Computed values

crystal, symmetry, case, functional, volume [Å^3/atom], experimental value
Ti2V2Si3Hf, "Pmmm, No. 47", -, PET-OMat-S (machine-learned potential), 14.9, -
ordered Na0.5Li0.5AlO2, "Pc, No. 7", biaxially strained by +1% in the (100) plane, DFT (PBE), 11.9, -
ZnBi2SnO6, "R3, No. 146", -, DFT (PBEsol), 13.4, -
Eu3STe2, P-3m1, -, SevenNet-l3i5 (machine-learned potential), 32.2, -
AuInO2, "P63/mmc, No. 194", +1.2% [11-20] uniaxial strain, PET-OMat-S (machine-learned potential), 15.5, -
SrAu2, "P6/mmm, No. 191", -, PBE+D3(BJ), 24.9, SrAu2 (Imma): volume 24.15 Å³/atom (diffraction)
ordered Sn0.5Ge0.5S, "P4/mmm, No. 123", -, DFT-LDA, 20.9, -
Mg2Bi, Fm-3m, -, MACE-MPA-0 (machine-learned potential), 30.4, -